First-principles data

MACE-MPA-0 (machine-learned potential) predicts that monoclinic Au3Fe in C2/m, No. 12 (remark: without LO-TO splitting) has a maximum zone-center phonon frequency (no LO-TO splitting) of 172 cm-1.

SevenNet-l3i5 (machine-learned potential) gives cubic GeTi2SnO6 in Fm-3m, No. 225 (remark: without LO-TO splitting) a maximum zone-center phonon frequency (no LO-TO splitting) of 854 cm-1.

As measured, Si0.5Ge0.5 (diamond-type random alloy, Fd-3m) has a highest zone-centre phonon of 490 cm⁻¹ (film, 300 K, Raman scattering). PBEsol predicts that SiGe in R-3m (+1% biaxial strain in the (0001) plane) (remark: without LO-TO splitting) has a maximum zone-center phonon frequency (no LO-TO splitting) of 466 cm-1.

PET-OMat-S (machine-learned potential) predicts that trigonal RhAl2Ni in P3m1, No. 156 (remark: without LO-TO splitting) has a maximum zone-center phonon frequency (no LO-TO splitting) of 414 cm-1.

MACE-MPA-0 (machine-learned potential) gives AuAg2Cu3 in Fmm2 (remark: without LO-TO splitting) a maximum zone-center phonon frequency (no LO-TO splitting) of 243 cm-1.

In experiments on HgTe (zinc blende, F-43m), the highest zone-centre phonon is 116 cm⁻¹ (film, 1.5 K, resonant Raman scattering). PBE+D3(BJ) predicts that cubic mercury telluride in F-43m, No. 216 (+2.4% strain applied along the [001] axis) (remark: without LO-TO splitting) has a maximum zone-center phonon frequency (no LO-TO splitting) of 111 cm-1.

PBEsol predicts that rhombohedral lithium hexafluoroaurate in R-3, No. 148 (remark: without LO-TO splitting) has a maximum zone-center phonon frequency (no LO-TO splitting) of 615 cm-1.

MACE-MPA-0+D3(BJ) (machine-learned potential) predicts that rhombohedral Li2TaAsO6 in R-3, No. 148 (remark: without LO-TO splitting) has a maximum zone-center phonon frequency (no LO-TO splitting) of 846 cm-1.

LDA gives orthorhombic SnPbZr2O6 in Pmm2, No. 25 (remark: without LO-TO splitting) a maximum zone-center phonon frequency (no LO-TO splitting) of 729 cm-1.

PET-OMat-S (machine-learned potential) predicts that rhombohedral HgZnSe2 in R3m, No. 160 (+2% biaxial strain parallel to (0001), zero out-of-plane strain) (remark: without LO-TO splitting) has a maximum zone-center phonon frequency (no LO-TO splitting) of 186 cm-1.

PBEsol gives D022 niobium trialuminide (ε_biax = +2.25% in the (001) plane) (remark: without LO-TO splitting) a maximum zone-center phonon frequency (no LO-TO splitting) of 328 cm-1.

LDA gives B2 nickel monoaluminide (remark: without LO-TO splitting) a maximum zone-center phonon frequency (no LO-TO splitting) of 309 cm-1.

r²SCAN predicts that cubic GaAl3N4 in P-43m, No. 215 (remark: without LO-TO splitting) has a maximum zone-center phonon frequency (no LO-TO splitting) of 726 cm-1.

PBEsol gives trigonal Ga3P2As in P3m1, No. 156 (at the lattice parameters of Al3P2As) (remark: without LO-TO splitting) a maximum zone-center phonon frequency (no LO-TO splitting) of 360 cm-1.

PET-MAD-S 1.6 (machine-learned potential) gives tetragonal HfMoS5 in I4mm, No. 107 (remark: without LO-TO splitting) a maximum zone-center phonon frequency (no LO-TO splitting) of 500 cm-1.

r²SCAN gives cubic Laves phase MgCu2 (remark: without LO-TO splitting) a maximum zone-center phonon frequency (no LO-TO splitting) of 307 cm-1.

Stillinger-Weber (force field) predicts that hexagonal Hg2SSe in P6_3mc, No. 186 (remark: without LO-TO splitting) has a maximum zone-center phonon frequency (no LO-TO splitting) of 338 cm-1.

r²SCAN gives a sheet of Bi2S3 (-2% biaxial strain in its plane) (remark: without LO-TO splitting) a maximum zone-center phonon frequency (no LO-TO splitting) of 300 cm-1.

r²SCAN gives tetragonal lanthanum oxychloride in P4/nmm, No. 129 (at the lattice parameters of YOCl) (remark: without LO-TO splitting) a maximum zone-center phonon frequency (no LO-TO splitting) of 526 cm-1.

PBEsol gives hexagonal Be3Al in P-6m2, No. 187 (remark: without LO-TO splitting) a maximum zone-center phonon frequency (no LO-TO splitting) of 562 cm-1.

PET-OMat-S (machine-learned potential) predicts that PdNi3Si4 in Pm (remark: without LO-TO splitting) has a maximum zone-center phonon frequency (no LO-TO splitting) of 405 cm-1.

PET-OMat-S (machine-learned potential) gives tetragonal PbCdSSe in P4/mmm, No. 123 (remark: without LO-TO splitting) a maximum zone-center phonon frequency (no LO-TO splitting) of 120 cm-1.

PBE+D3(BJ) gives orthorhombic PbSi3C4 in Pmm2, No. 25 (remark: without LO-TO splitting) a maximum zone-center phonon frequency (no LO-TO splitting) of 851 cm-1.

PBEsol gives trigonal AlWCP in P3m1, No. 156 (remark: without LO-TO splitting) a maximum zone-center phonon frequency (no LO-TO splitting) of 640 cm-1.

r²SCAN gives Fe3Si in Pm-3m (on the lattice of Fe3Ge) (remark: doubtful; without LO-TO splitting) a maximum zone-center phonon frequency (no LO-TO splitting) of 320 cm-1.

rev-vdW-DF2 gives an atomically thin sheet of WSeTe (remark: without LO-TO splitting) a maximum zone-center phonon frequency (no LO-TO splitting) of 274 cm-1.

PET-OMat-S (machine-learned potential) gives rhombohedral CoNiAl3 in R3m, No. 160 (remark: without LO-TO splitting) a maximum zone-center phonon frequency (no LO-TO splitting) of 366 cm-1.

bond-order (force field) gives tetragonal CdZnTe2 in P-4m2, No. 115 (-1.5% uniaxial deformation along [100], cell otherwise fixed) (remark: without LO-TO splitting) a maximum zone-center phonon frequency (no LO-TO splitting) of 241 cm-1.

PET-OMat-S (machine-learned potential) predicts that fluorite-type cobalt disilicide (at p = 15 GPa) (remark: without LO-TO splitting) has a maximum zone-center phonon frequency (no LO-TO splitting) of 381 cm-1.

PBE gives trigonal Al3AsSb2 in P3m1, No. 156 (ε_biax = +3% in the (11-20) plane) (remark: without LO-TO splitting) a maximum zone-center phonon frequency (no LO-TO splitting) of 317 cm-1.

PET-MAD-S 1.6 (machine-learned potential) predicts that tetragonal Sr2CaCl6 in I4/mmm, No. 139 (remark: without LO-TO splitting) has a maximum zone-center phonon frequency (no LO-TO splitting) of 290 cm-1.

PET-OMAD-S (machine-learned potential) predicts that a sheet of W2Se3S (-1% biaxial strain in its plane) (remark: without LO-TO splitting) has a maximum zone-center phonon frequency (no LO-TO splitting) of 394 cm-1.